Computed values

Q: What does PBE+D3(BJ) give for WMo$_3$S$_4$Se$_4$ (space group #8)?
A: The theoretical widest band gap in the vicinity of the Fermi level is 0.779 eV and the theoretical energy gap between occupied and unoccupied states is 0.779 eV.

Q: What does PBE0 give for $\mathrm{Sb_{P}}$ (site 1 of 2) in ordered AlP$_{0.8}$As$_{0.2}$ (space group #119) (1/12 substitution)?
A: The theoretical widest band gap in the vicinity of the Fermi level is 2.752 eV and the theoretical energy gap between occupied and unoccupied states is 2.752 eV.

Q: What does PBEsol give for $\mathrm{Cd_{Al}}$ (site 2 of 2) in Al$_5$GaN$_6$ (space group #157) (dopant: Cd, 6.67%)?
A: The theoretical widest band gap in the vicinity of the Fermi level is 2.957 eV and the theoretical energy gap between occupied and unoccupied states is 0.000 eV.

Task: estimate the LDA result for a neutral S antisite on the Se site (S_Se) in Ge₃SSeTe (space group Cm) (24-atom simulation cell).
Answer: theoretical widest band gap in the vicinity of the Fermi level 0.339 eV and theoretical energy gap between occupied and unoccupied states 0.339 eV

Q: What does SCAN give for Sn2S3Se (space group Ima2)?
A: The theoretical widest band gap in the vicinity of the Fermi level is 1.057 eV and the theoretical energy gap between occupied and unoccupied states is 1.057 eV.

Experiment gives SiO2 (amorphous, fused silica) a band gap of 9.0 eV (298 K).
Q: What does AM05 give for moganite (silica)?
A: The theoretical widest band gap in the vicinity of the Fermi level is 5.801 eV and the theoretical energy gap between occupied and unoccupied states is 5.801 eV.

Measurements on Ba0.5Sr0.5TiO3 (alloy, Pm-3m) find an optical gap of 3.96 eV (film).
Task: estimate the PBE result for BST50 (space group #38).
Answer: theoretical widest band gap in the vicinity of the Fermi level 1.804 eV and theoretical energy gap between occupied and unoccupied states 1.804 eV

Q: What does LDA give for ordered GeS$_{0.5}$Te$_{0.5}$ (space group #160)?
A: The theoretical widest band gap in the vicinity of the Fermi level is 0.574 eV and the theoretical energy gap between occupied and unoccupied states is 0.574 eV.

Q: What does HSE06 give for Sn substituting for Al in ScGa2AlN4 (space group P-42m) (1 in 4) (remark: doubtful: the moment doesn't fit the electron count, so bands are partly filled on this k-mesh)?
A: The theoretical widest band gap in the vicinity of the Fermi level is 2.828 eV, the theoretical energy gap between occupied and unoccupied states is 0.000 eV, the total magnetization of the cell is 0.750 μB and the maximum local spin moment is 0.071 μB.

In the lab, GaAlO3 (alloy, R-3c) shows a band gap of 6.45 eV (film, XPS energy-loss onset).
Q: What does HSE06@PBE give for GaAlO$_3$ (space group #161)?
A: The theoretical widest band gap in the vicinity of the Fermi level is 5.686 eV and the theoretical energy gap between occupied and unoccupied states is 5.686 eV.

In the lab, NaBiS2 (alloy, Fm-3m) shows a band gap of 1.4 eV (nanostructure, optical absorption).
Q: What does LDA give for $\mathrm{Se_{S}}$ in sodium bismuth sulfide (space group #166) (1/14 substitution)?
A: The theoretical widest band gap in the vicinity of the Fermi level is 1.324 eV and the theoretical energy gap between occupied and unoccupied states is 1.324 eV.

Measurements on LiInO2 (I41/amd) find an optical gap of 4.0 eV (from a Tauc plot, at an unstated temperature, by diffuse reflectance, on a powder).
Q: What does r²SCAN give for $\mathrm{Ti_{In}}$ in tetragonal lithium indium oxide (dopant: Ti, 12.5%)?
A: The theoretical widest band gap in the vicinity of the Fermi level is 2.592 eV and the theoretical energy gap between occupied and unoccupied states is 0.000 eV.